Simulation summary

Co [Fm-3m] was studied in DFT-PBEsol, where its V/N equals 10.5 Å³ per atom. Experiment gives it a volume of 11.13 Å³/atom (diffraction).

Within CHGNet 0.3.0+D3(BJ) (machine-learned potential), Zr$_{2}$GeSiO$_{8}$ [P3, trigonal] is found to have a V/N of 24.1 Å³ per atom.

GaAl2P3 [Cmc21] (Cmc21 order with 56% unlike pairs) was studied in MACE-MPA-0 (machine-learned potential), where its V/N equals 20.9 Å³ per atom.

Within DFT-PBE, ZnMg$_{3}$Si$_{2}$O$_{8}$ [R$\bar{3}$m, rhombohedral] (+2.4% biaxial strain parallel to (0001)) is found to have a V/N of 10.1 Å³ per atom.

Within DFT-PBE, wurtzite ZnTe [P6$_{3}$mc, hexagonal] is found to have a V/N of 30.7 Å³ per atom. When it is measured, the volume is 27.59 Å³/atom (diffraction).

SrAl4 [I4/mmm] was studied in DFT (r2SCAN), where its V/N equals 22.2 Å³ per atom.

Sn$_{2}$CuCoNb$_{2}$ [P3m1, trigonal] was studied in DFT-PBEsol, where its V/N equals 16.4 Å³ per atom.

Within GFN1-xTB (tight binding), MoSSe [P$\bar{6}$m2, hexagonal] (+0.8% biaxial strain parallel to (0001)) (remark: doubtful: it relaxed to a cell whose proportions differ from the given one's by over 8%) is found to have a V/N of 19.2 Å³ per atom.